Formula  Space group  System  Method  Result  experiment
trigonal Al4As5In2Sb  P3m1  at 8 GPa  DFT-PBEsol  volume 23.1 Å³/atom  -
cubic AlCuIn4O8  F-43m  -  BEEF-vdW  magnetic moment 0.01 μB/atom  -
Ag3P11  Cm  +2% biaxial strain in the (100) plane  MN15-L  onset of strong absorption (10 per μm) 2.180 eV; reflectance at 589 nm 34.30 %; refractive index at 589 nm 3.782; extinction coefficient at 589 nm 0.398; refractive index at 193 nm 1.944; extinction coefficient at 193 nm 2.142  -
potarite (HgPd)  -  +4.5% shear strain between [100] and [001]  DFT-PBEsol  lowest optical phonon at the zone centre (negative if imaginary) 118.2 cm⁻¹  -
trigonal GaNi4SbZr2  P-3m1  +1% uniaxial strain along [1-100]  DFT-r2SCAN  density of states within about 0.2 eV of the Fermi level 0.510 states/eV per atom; energy relative to the unstrained cell 0.916 meV/atom; uniaxial stress, positive in tension 1.932 GPa  -
tetragonal KSbSe2  P4/mbm  -  DFT-PBEsol  formation energy -0.46 eV/atom  -
beta-HgS  F-43m  -  MS1  calculated band gap 0.00 eV  HgS (F-43m): optical gap = 0.54 eV (film, absorption edge from transmission and reflection)
Fe4NiGa5  P4/mmm  -  LDA (VWN)  density of states within about 0.2 eV of the Fermi level 0.971 states/eV per atom; spin polarisation near the Fermi level -56.95 %; largest spin moment on one atom 0.775 μB  -